We ran PET-OMAD-S (machine-learned potential) on ordered Hf0.5Zr0.5 [P-6m2, #187] and found that its lowest optical phonon at the zone centre (negative if imaginary) is 77.40 cm⁻¹.

We ran RPBE on Zn2Sr [Fd-3m, #227] and found that its lowest optical phonon at the zone centre (negative if imaginary) is 39.30 cm⁻¹.

When HfGeO4 [Cmmm] (-3% biaxial strain in the (001) plane) is calculated with LDA (remark: doubtful), the lowest optical phonon at the zone centre (negative if imaginary) is 58.27 cm⁻¹.

When ordered PbS0.5Se0.5 [R-3m, #166] (uniaxial [1-100] strain of -1%) is calculated with PET-MAD-S 1.6 (machine-learned potential), the lowest optical phonon at the zone centre (negative if imaginary) is 45.78 cm⁻¹.

When BiHgLi2 [F-43m, #216] is calculated with GGA-PBEsol, the lowest optical phonon at the zone centre (negative if imaginary) is 62.38 cm⁻¹.

When Pd2LaP2 [I4/mmm, #139] is calculated with AM05, the lowest optical phonon at the zone centre (negative if imaginary) is 97.25 cm⁻¹.

We ran PBE+D3(BJ) on ordered GaSe0.5S0.5 [P6_3mc, #186] (uniaxial [1-100] strain of +1%) and found that its lowest optical phonon at the zone centre (negative if imaginary) is 23.97 cm⁻¹.

When anatase HfO2 ((001) biaxial strain, ε = +1%) is calculated with r²SCAN, the lowest optical phonon at the zone centre (negative if imaginary) is 117.6 cm⁻¹.

We ran SevenNet-0 (machine-learned potential) on epsilon-FeSi (uniaxial [001] strain of -2%) and found that its lowest optical phonon at the zone centre (negative if imaginary) is 113.5 cm⁻¹.

When Sb2Te3 [R-3m, #166] (uniaxial [11-20] strain of +1.5%, laterally clamped) is calculated with PBE+D3(BJ), the lowest optical phonon at the zone centre (negative if imaginary) is 49.98 cm⁻¹.

When Sn4GeSi7 [Pm, #6] is calculated with GFN1-xTB (tight binding), the lowest optical phonon at the zone centre (negative if imaginary) is 14.00 cm⁻¹.

When SnZrPb2O6 [R3m, #160] is calculated with MACE-MPA-0 (machine-learned potential), the lowest optical phonon at the zone centre (negative if imaginary) is -84.38 cm⁻¹.

When In2NP [P3m1] is calculated with GGA-PBEsol, the lowest optical phonon at the zone centre (negative if imaginary) is 56.57 cm⁻¹.

We ran MACE-MPA-0 (machine-learned potential) on Pt3PO4F3 [R3] and found that its lowest optical phonon at the zone centre (negative if imaginary) is 46.22 cm⁻¹.

We ran SevenNet-l3i5 (machine-learned potential) on Ge2ZrNbO6 [Pmm2, #25] and found that its lowest optical phonon at the zone centre (negative if imaginary) is -209.1 cm⁻¹.

When Cd6Se3TeS2 [P2, #3] is calculated with PET-OMat-S (machine-learned potential), the lowest optical phonon at the zone centre (negative if imaginary) is 14.68 cm⁻¹.

We ran GGA-PBEsol on ordered Mg0.5Zn0.5S0.75Se0.25 [P3m1, #156] and found that its lowest optical phonon at the zone centre (negative if imaginary) is 49.74 cm⁻¹, its mean electronic relative permittivity is 5.276 and its long-wavelength refractive index (mean over directions) is 2.297.

Experimentally, unstrained ZnRbF3 (Pm-3m) has a refractive index of 1.508 (powder, at 589 nm, grain immersion). We ran GGA-PBE on cubic ZnRbF3 ((111) biaxial strain, ε = +1%) and found that its lowest optical phonon at the zone centre (negative if imaginary) is 106.1 cm⁻¹, its mean electronic relative permittivity is 2.499, its long-wavelength refractive index (mean over directions) is 1.581 and its birefringence (extraordinary less ordinary index) is -0.003.

We ran r²SCAN on an isolated sheet of BSb and found that its lowest optical phonon at the zone centre (negative if imaginary) is 106.8 cm⁻¹.

We ran PET-MAD-S 1.6 (machine-learned potential) on rhombohedral AlBiO3 (pressure: 2.5 GPa) and found that its lowest optical phonon at the zone centre (negative if imaginary) is 77.83 cm⁻¹.

When TiSi [Cmmm, #65] is calculated with GGA-PBEsol, the lowest optical phonon at the zone centre (negative if imaginary) is 143.3 cm⁻¹.

When CaBeO2 [I-42d, #122] is calculated with MACE-MPA-0 (machine-learned potential), the lowest optical phonon at the zone centre (negative if imaginary) is 131.3 cm⁻¹.

We ran MACE-MPA-0 (machine-learned potential) on WO3 [Pm-3m, #221] (uniaxial [111] strain of +2.4%, laterally clamped) and found that its lowest optical phonon at the zone centre (negative if imaginary) is -164.1 cm⁻¹.

When SnGa2CuN4 [P-6m2, #187] is calculated with PET-MAD-S 1.6 (machine-learned potential), the lowest optical phonon at the zone centre (negative if imaginary) is 42.05 cm⁻¹.

We ran rev-vdW-DF2 on SiC [P-6m2] (+2% uniaxial strain along [1-100], other dimensions held) and found that its lowest optical phonon at the zone centre (negative if imaginary) is 60.93 cm⁻¹.

We ran rigid-ion Morse (force field) on wurtzite MgO [P63mc] (+1.6% uniaxial strain along [0001]) and found that its lowest optical phonon at the zone centre (negative if imaginary) is 151.9 cm⁻¹.

When ordered Ga0.25Al0.75As [P-4m2, #115] is calculated with PET-OMAD-S (machine-learned potential), the lowest optical phonon at the zone centre (negative if imaginary) is 69.03 cm⁻¹.

We ran MACE-MPA-0 (machine-learned potential) on Ta2Nb [P-3m1, #164] and found that its lowest optical phonon at the zone centre (negative if imaginary) is -47.63 cm⁻¹.

We ran PET-OMat-S (machine-learned potential) on NiRu3 [P-6m2, #187] ((0001) biaxial strain, ε = +1%) and found that its lowest optical phonon at the zone centre (negative if imaginary) is 130.2 cm⁻¹.

We ran MACE-MPA-0+D3(BJ) (machine-learned potential) on an isolated sheet of ordered Hf0.75Ti0.25S2 (isotropic in-plane strain of -1%) and found that its lowest optical phonon at the zone centre (negative if imaginary) is 32.69 cm⁻¹.

When SrCd2As2 [P-3m1] (+2% uniaxial strain along [1-100]) is calculated with optB88-vdW (remark: doubtful: the differences between the cells may be largely numerical noise or rounding), the lowest optical phonon at the zone centre (negative if imaginary) is 56.24 cm⁻¹.

We ran PET-MAD-S 1.6 (machine-learned potential) on rock-salt ZrN [Fm-3m] (+3% biaxial strain in the (001) plane) and found that its lowest optical phonon at the zone centre (negative if imaginary) is 399.3 cm⁻¹.